Calculated properties

| compound | symmetry | case | measured | theory | remark | formation energy from the elements [eV/atom] |
|---|---|---|---|---|---|---|
| TaPt2 | Cmcm | - | - | OFR2 | doubtful: it includes the strain energy of another functional's geometry | -0.77 |
| palmierite-type Ba3Nb2O8 | - | - | - | MS2 | doubtful: it includes the strain energy of another functional's geometry | -2.96 |
| CaNiSi3 | I4mm | - | - | BLYP | doubtful: it includes the strain energy of another functional's geometry | -0.31 |
| Sn5SSe4 | I4/mmm | - | - | MS1 | doubtful: it includes the strain energy of another functional's geometry | -0.34 |
| InBiSb2Ga2Te9 | Cm | - | - | SOGGA | doubtful: it includes the strain energy of another functional's geometry | -0.14 |
| Mn2Pt6Ni | Fmmm | - | - | r²SCAN | not the ground state | -0.41 |
| Mg3MoN3 | Cmcm | - | - | PBEsol | - | -0.65 |
| ZrOsFeSn | P-43m | - | - | r²SCAN | - | -0.15 |
| Mg2ZnCd3Se4Te2 | Cm | - | - | LDA | - | -0.65 |
| Ca4ZnO5 | I4 | - | - | r²SCAN+rVV10 | - | -2.90 |
| Pt6Pd5Ga | Immm | - | - | PET-OMat-S (machine-learned potential) | - | -0.18 |
| VPt2S3Se3 | Cm | sheet, 1 layer | - | rev-vdW-DF2 | - | -0.43 |
| Pt4SSe4Te3 | Pm | - | - | LDA | doubtful: it includes the strain energy of another functional's geometry | -0.30 |
| MgCdZnS3 | Imm2 | - | - | MS2 | doubtful: it includes the strain energy of another functional's geometry | -0.98 |
| Bi5SbS3Te6 | Cm | - | - | HSE06+D3(BJ) | doubtful: it includes the strain energy of another functional's geometry | -0.25 |
| HfTiAg10 | I4/mmm | - | - | r²SCAN+SOC | - | 0.04 |
| Cs3HSe2O8 phase III | - | - | - | MACE-MPA-0 (machine-learned potential) | - | -1.44 |
| LaO2 | Amm2 | - | - | HSE06 | - | -2.92 |
| Hf2CoGe2 | P4/mbm | - | - | MACE-MPA-0 (machine-learned potential) | - | -0.57 |
| Y2Al3 | Cmcm | - | - | r²SCAN | - | -0.52 |
| TaMoS3Se | Cm | sheet, 1 layer | - | rVV10 | - | -0.85 |
| RhTeBr | P21/m | sheet, 1 layer | - | r²SCAN+rVV10 | doubtful: it includes the strain energy of another functional's geometry | -0.53 |
| CdO | Pm-3n | - | CdO (Fm-3m): formation enthalpy -258.4 kJ/mol, or -1.339 eV/atom (298 K, Kubaschewski thermochemical tables) | PBEsol | - | -0.95 |
| LaPtAuAl5 | Imm2 | - | - | r²SCAN | - | -0.79 |